Calculated properties

Formula & Space group & Case & experimental value & Theory & Remark & Result \\
\hline
PbVO3Cl & Pnma & - & - & DFT (LDA) & - & ΔHf -2.13 eV/atom \\
TaGa₃Sr₃Si₂O₁₄ & P321, No. 150 & - & static permittivity = 11.8 (langasite type, single crystal, along a, 298 K) & r2SCANh & - & static dielectric constant ε0 13.1 \\
spinel Cr₂CoO₄ & Fd3̄m, No. 227 & - & - & r2SCAN+U, with HSE06's ε∞ & - & static dielectric constant ε0 9.8 \\
Heusler SnCuRh₂ & - & r2SCAN-optimized structure & - & RPA & - & cohesive energy (Ec) 4.90 eV/atom \\
Ba2YInTe5 & Cmc21 & - & volume = 35.49 Å³/atom (153 K, diffraction) & DFT (LDA) & - & mean atomic volume 33.7 A^3/atom \\
Ti3AlC2 & P63/mmc & - & highest zone-centre phonon = 663 cm⁻¹ (by Raman scattering) & rev-vdW-DF2 & without LO-TO splitting & highest phonon wavenumber at q = 0 (without LO–TO splitting) 663 cm-1 \\
marcasite-type RuP₂ & Pnnm, No. 58 & - & - & r2SCAN-L & - & calculated minimum vertical gap between the valence and conduction bands 0.98 eV \\
wurtz-stannite GaCd₂AgS₄ & - & r2SCAN-optimized structure & band gap = 2.28 eV (single crystal, 297 K, optical absorption edge) & B3LYP & - & calculated minimum vertical gap between the valence and conduction bands 2.47 eV \\
BiAgCs₂Cl₆ double perovskite & - & - & C11 = 42.8 GPa (single crystal, 293 K, Brillouin light scattering), C12 = 21.2 GPa (single crystal, 293 K, Brillouin light scattering) & B3LYP & - & orientation-averaged shear modulus G 6.84 GPa; isotropic Young's modulus 18.5 GPa; effective isotropic Poisson ratio 0.354; c11 29.3 GPa; c12 16.9 GPa; c13 16.9 GPa \\
YNiSi3 & Cmmm & - & a = 3.93, b = 21.021, c = 3.96 Å (single crystal, single-crystal X-ray diffraction, on the paper's own axes) & DFT-PBEsol & - & a-axis lattice constant 3.899 Å; unit-cell parameter b 20.873 Å; lattice parameter c 3.917 Å \\
HgF & I4/mmm & - & - & hybrid DFT (HSE06) & - & calculated minimum vertical gap between the valence and conduction bands 3.89 eV \\
half-Heusler SnNiTi & - & - & volume = 17.44 Å³/atom (diffraction) & revPBE & - & mean atomic volume 17.9 A^3/atom \\